DFT (PBEsol) predicts that monoclinic aluminium niobate (remark: doubtful) has an electron effective mass m* of 1.29 m_0.

DFT (PBEsol) predicts that AlGaMgSe4 in I-4, No. 82 has a low-frequency dielectric constant of 9.0.

B3LYP predicts that Ca5As3H in P6_3/mcm, No. 193 ((0001) biaxial strain, ε = -1%) has a calculated min. direct gap of 1.677 eV.

rev-vdW-DF2 predicts that C (carbon) in R-3m, No. 166 ((0001) biaxial strain, ε = -0.8%) (remark: without LO-TO splitting) has a top zone-centre optical mode of 1609 cm⁻¹. As measured, unstrained C (diamond, Fd-3m) has a highest zone-centre phonon of 1332 cm⁻¹ (single crystal, Raman).

DFT (PBEsol) gives CsCu2Br3 in Cmcm a volume per atom of 27.9 Å³ per atom. Experiment gives it a volume of 29.52 Å³/atom (diffraction).

DFT (PBE) gives BiCuAuAg in P3m1, No. 156 (lattice fixed to that of AgAuCuSn) a near-Fermi-level density of states (DOS, window half-width ≈ 0.2 eV) of 0.316 states/eV per atom.

PBEsol+SOC predicts that zinc-blende GaBi in F-43m has a near-Fermi-level density of states (DOS, window half-width ≈ 0.2 eV) of 0.122 states/eV per atom.

DFT-LDA gives trigonal Te in P3121 (-0.75% uniaxial strain along [11-20]) a lowest zone-center optical phonon frequency (negative if imaginary) of 78.60 cm⁻¹.

DFT (PBE) gives Cr2Er3GeSi2 in Cmcm, No. 63 a ΔH_f of -0.55 eV per atom.

DFT (PBEsol) gives AlSb (aluminum antimonide) in R-3m, No. 166 a near-Fermi-level density of states (DOS, window half-width ≈ 0.2 eV) of 0.524 states/eV per atom and an average electron speed at the Fermi level of 13.46 10⁵ m/s.

MACE-MPA-0 (machine-learned potential) gives MoNaS3 in Pm-3m, No. 221 a volume per atom of 21.1 Å³ per atom.

PET-OMat-S (machine-learned potential) gives Sc2PBr2Cl in Pmmm, No. 47 ((010) biaxial strain, ε = +1%) an elastic strain energy of 2.246 meV atom⁻¹ and a half-trace of the in-plane stress tensor (compression negative) of 1.467 GPa.

DFT (PBEsol) gives Al2Ga2PSb3 in Pm, No. 6 ((001) biaxial strain, ε = +1.5%) a longest Ga–neighbour distance in the first coordination sphere of 2.702 Å and an ε_zz (z normal to the (001) plane) of -0.979 %.

SevenNet-l3i5 (machine-learned potential) gives Tl2CO in P3m1, No. 156 (remark: without LO-TO splitting) a top zone-centre optical mode of 451 cm⁻¹.

DFT-LDA gives SiPb in P63mc (at 2 GPa) a near-Fermi-level density of states (DOS, window half-width ≈ 0.2 eV) of 0.072 states/eV per atom.

PBEsol+D3(BJ) gives K4SnS4 in P-43m (-1.5% biaxial strain in the (001) plane) (remark: doubtful) a hole eff. mass (directional harmonic avg.) of 3.191 m_0.